How well do first-principles methods describe CaAgAs (P-62m)?

Volume: calculated: SevenNet-0 (machine-learned potential) 21.95 Å³/atom; revTPSS 21.06 Å³/atom; PBE 21.78 Å³/atom; PET-OMat-S (machine-learned potential) 21.85 Å³/atom; r2SCAN 21.38 Å³/atom; PET-MAD-S 1.6 (machine-learned potential) 21.32 Å³/atom; MS-PBEl 21.67 Å³/atom; PBEsol 20.64 Å³/atom; HSE06 21.6 Å³/atom; LDA 20.02 Å³/atom; WC 20.93 Å³/atom; SevenNet-l3i5 (machine-learned potential) 21.93 Å³/atom; PBE+D3(BJ) 20.86 Å³/atom; PET-OMAD-S (machine-learned potential) 20.63 Å³/atom | experiment: 21.32 Å³/atom (diffraction)
Lattice constant a: calculated: PBEsol 7.104 Å; PBE 7.252 Å; r2SCAN 7.208 Å | experiment: 7.213 Å (hexagonal ordered-Fe2P type, 300 K, powder XRD); 7.208 Å (powder XRD); 7.204 Å (hexagonal P-62m, powder XRD)
Debye temperature: calculated: PBEsol 320.6 K; SevenNet-0 (machine-learned potential) 230.9 K; r2SCAN 315.5 K; SevenNet-l3i5 (machine-learned potential) 261.6 K | experiment: 278 K (single crystal, calorimetric, low-temperature Cp/T fit with T^3 and T^5 terms)